Simulation summary

TiMoCu₂(1 0 0) surface [Pmn2₁], thickness t = 8.8 Å by DFT (LDA) => electronic density of states near the Fermi level (within about 0.2 eV) 0.919 states/eV per atom
TiSnS4 [C2/m], sheet, 1 layer by DFT (LDA) => electron work function 6.3 eV
In₄Al₂As₃Sb₃ [P3m1], Sb-site Sn (Sn_{Sb}) (site 3 of 3), 1 of 9 replaced by PBE+D3 (remark: doubtful: it includes the strain energy of another functional's geometry) => ΔE_sub 1.0 eV
Sn₃PtS₇Se [R3m], Se-site As (As_{Se}), 1 of 4 replaced by DFT-HSE06 => calculated largest energy gap near the Fermi level 0.869 eV, calculated electronic gap between occupied and empty levels 0.869 eV, cell spin magnetic moment 1 μB, largest single-site spin moment (m_max) 0.300 μB
Al₄PAsSb₂(0 1 0) surface [Cm], thickness t = 10.4 Å by MS2 => valence band maximum below the vacuum level 5.2 eV
Fe₃Ni₂(0 0 1) surface [C2/m], thickness t = 5.5 Å by DFT-PBE => γ_surf 2.3 J/m^2
indium bismuthide (InBi) [P4/nmm], In-site Zn (Zn_{In}), 1 of 16 replaced by DFT-PBE => electronic density of states near the Fermi level (within about 0.4 eV) 0.402 states/eV per atom
Bi₃SbTe₆ [Pm] by LDA (VWN) (remark: doubtful: it includes the strain energy of another functional's geometry) => ΔE_mix vs. R3̄m Bi₂Te₃ and R3̄m Sb₂Te₃ 1.348 meV atom⁻¹
half-Heusler yttrium platinum antimonide by DFT-HSE06 => calculated bandgap energy 0.9 eV; vs lab value: band gap 0.16 eV (high-temperature resistivity)
Bi2AsSbSe3Te3, sheet by DFT-HSE06 (remark: doubtful: it includes the strain energy of another functional's geometry) => ΔE_mix vs. isostructural 2D Bi₃SbSe₃Te₃ and 2D As₃SbSe₃Te₃ 9.147 meV atom⁻¹
Ta₂NbVN₄ [Cm] by DFT (LDA) => electronic density of states near the Fermi level (within about 0.4 eV) 0.128 states/eV per atom
HgAlInS₂Se₂ [C2], Hg-site Sb (Sb_{Hg}), 1 of 5 replaced by DFT-PBE => a-axis length 8.308 Å, lattice parameter b 11.13 Å, c-axis lattice parameter 5.763 Å, mean dopant-site bond length (CN = 4) 2.753 Å, relative variation of the volume per atom 1.929 %
boron nitride (BN) [P6̄m2], neutral N self-interstitial (Nᵢ), 36 atoms/cell by r²SCAN+rVV10 => cell spin magnetic moment 1 μB, largest single-site spin moment (m_max) 0.144 μB
AgO4I [I-42m], (100) surface, 10.4 Å film by RPBE (remark: doubtful: it includes the strain energy of another functional's geometry) => γ_surf -0.1 J/m^2
TaNbC2 [P4/mmm] by PET-OMAD-S (machine-learned potential) => GH 142.4 GPa, Hill-averaged Young's modulus 367.1 GPa, elastic constant C11 471.3 GPa, elastic constant C12 264.6 GPa, elastic constant C13 132.9 GPa, elastic constant C33 602.9 GPa
Al₅P₂As₃ [Imm2], neutral P-on-As antisite defect (P_{As}) (site 1 of 2), vs. pure elements, 30 atoms/cell by DFT-PBEsol => formation enthalpy -0.3 eV
Hf₂CN [P3̄m1] by DFT-r2SCAN => electronic density of states near the Fermi level (within about 0.4 eV) 0.270 states/eV per atom
Pd₂BiSb [P6̄m2] by r²SCAN+rVV10 (remark: doubtful: it includes the strain energy of another functional's geometry) => E_form -0.4 eV/atom
Sn₂SSe₃ [Pc], two-dimensional structure, thickness 1 layer by r²SCAN+D3(BJ) => cleavage energy 0.3 J/m^2
NaAg₂ [Fd3̄m], neutral N in an interstitial position (Nᵢ), supercell size: 24 atoms, chemical potential limit: Na-rich by PET-MAD-S 1.6 (machine-learned potential) => formation enthalpy 2.5 eV
AgCuSn, (001)-oriented slab, ~13 Å thick, outermost Sn replaced by Sb by r²SCAN+D3(BJ) (remark: doubtful) => electronic density of states near the Fermi level (within about 0.2 eV) 0.332 states/eV per atom
3C-SiC [F-43m], (110) surface, 15.4 Å film, hydrogen-capped by DFT-PBE => electron affinity χ 3.4 eV
In₂GaSb₃(112̄0) surface [P3m1], thickness t = 4.5 Å by DFT-PBEsol => calculated Eg^dir 1.279 eV
ScAlN₂ [C2/m], neutral vacant N site (Vac_{N}) (next to 4 Al and 2 Sc), 32 atoms/cell by DFT-PBEsol => average displacement of first-nearest-neighbor atoms away from the defect site 0.062 Å, max. displacement of host atoms 0.097 Å